{"compound": "InGaAs2", "space_group": "P3m1", "system": "+0.75% (11-20) biaxial strain", "method": "PET-OMat-S+D3(BJ) (machine-learned potential)", "volume [Å³/atom]": 26.0}
{"compound": "MnFe6Pt2Co", "space_group": "P4mm", "method": "PET-OMat-S (machine-learned potential)", "volume [Å³/atom]": 12.4}
{"compound": "TiSi2O6", "space_group": "C2", "system": "at 10 GPa", "method": "PBE", "volume [Å³/atom]": 11.8}
{"compound": "BaAl2HfO6", "space_group": "I-42m", "method": "SevenNet-l3i5 (machine-learned potential)", "volume [Å³/atom]": 11.0}
{"compound": "Mn2PtPd5", "space_group": "P4/mmm", "system": "+0.8% (110) biaxial strain", "method": "PET-OMat-S (machine-learned potential)", "volume [Å³/atom]": 15.2}
{"compound": "InGa3Se2S2", "space_group": "P3m1", "system": "at 4 GPa", "method": "PET-OMAD-S+D3(BJ) (machine-learned potential)", "volume [Å³/atom]": 20.9}
{"compound": "GeSiO4", "space_group": "Cmmm", "method": "r²SCAN", "volume [Å³/atom]": 8.5}
{"compound": "chrysoberyl-type BeCr2O4", "method": "PBE+U", "volume [Å³/atom]": 9.5}
{"compound": "sulvanite-type Cu3TaSe4", "method": "r²SCAN+D3(BJ)", "volume [Å³/atom]": 22.0}
{"compound": "Sn6S5Se", "space_group": "Amm2", "system": "-3% biaxial strain in the (001) plane", "method": "rev-vdW-DF2", "volume [Å³/atom]": 23.6}
{"compound": "Ta5MoC6", "space_group": "Cmmm", "method": "PBE", "volume [Å³/atom]": 11.1}
{"compound": "Cu3NbTe2S2", "space_group": "Cmm2", "method": "MACE-MPA-0+D3(BJ) (machine-learned potential)", "volume [Å³/atom]": 22.5}
{"compound": "Al2PSb", "space_group": "R3m", "method": "MACE-MPA-0 (machine-learned potential)", "volume [Å³/atom]": 24.7}
{"compound": "Pb3HgMgTe5", "space_group": "R3m", "method": "TPSS", "volume [Å³/atom]": 32.0}
{"compound": "Ni2GeSi", "space_group": "Pmm2", "system": "+2% [100] uniaxial strain", "method": "r²SCAN", "volume [Å³/atom]": 12.2}
{"compound": "Ba2TaSnO6", "space_group": "P4/mmm", "method": "MACE-MPA-0 (machine-learned potential)", "volume [Å³/atom]": 15.0}
{"compound": "O3-NaVS2", "space_group": "R-3m", "method": "PET-OMat-S (machine-learned potential)", "remark": "not the ground state", "volume [Å³/atom]": 18.3, "expt.": "NaVS2 (R3m): volume = 16.98 Å³/atom (diffraction)"}
{"compound": "WS2", "space_group": "Pa-3", "system": "at 3 GPa", "method": "GFN1-xTB (tight binding)", "volume [Å³/atom]": 17.0, "expt.": "WS2 (R3m) at ambient pressure: volume = 17.74 Å³/atom (diffraction)"}
{"compound": "Pd6GeSi2", "space_group": "P-62m", "system": "+1% (0001) biaxial strain", "method": "PBEsol", "volume [Å³/atom]": 14.2}
{"compound": "ScYAl2N4", "space_group": "P2/m", "system": "-4.5% (010) biaxial strain", "method": "PBEsol", "volume [Å³/atom]": 9.9}
{"compound": "IrCu2Al6", "space_group": "P2/m", "method": "PBEsol", "volume [Å³/atom]": 16.3}
{"compound": "Hg2AsBr", "space_group": "R3m", "method": "PET-MAD-S 1.6 (machine-learned potential)", "volume [Å³/atom]": 31.9}
{"compound": "Ba2SnTiO6", "space_group": "Amm2", "method": "LDA", "volume [Å³/atom]": 13.2}
{"compound": "HfZr3Se8", "space_group": "C2/m", "method": "PBE", "volume [Å³/atom]": 22.4}
{"compound": "SnGe3SSe3", "space_group": "Pm", "system": "at 4 GPa", "method": "LDA", "volume [Å³/atom]": 20.9}
{"compound": "TiN", "method": "LDA", "volume [Å³/atom]": 9.2, "expt.": "volume = 9.51 Å³/atom (diffraction)"}
{"compound": "Sr2HfPbO6", "space_group": "P4/mmm", "method": "MACE-MPA-0+D3(BJ) (machine-learned potential)", "volume [Å³/atom]": 14.6}
{"compound": "TaMo3", "space_group": "Cmmm", "method": "SevenNet-l3i5 (machine-learned potential)", "volume [Å³/atom]": 16.4}
{"compound": "KBiSn2O6", "space_group": "Amm2", "system": "+1% uniaxial strain along [010]", "method": "PBE", "volume [Å³/atom]": 14.3}
{"compound": "W3RuCN3", "space_group": "P3m1", "method": "r²SCAN+rVV10", "volume [Å³/atom]": 10.2}
{"compound": "InLiO", "space_group": "P4222", "system": "at 8 GPa", "method": "SevenNet-0 (machine-learned potential)", "remark": "doubtful: it relaxed to a cell whose proportions differ from the given one's by over 8%", "volume [Å³/atom]": 14.6}
{"compound": "Ag6AlSb", "space_group": "Pmm2", "method": "PBE", "volume [Å³/atom]": 18.6}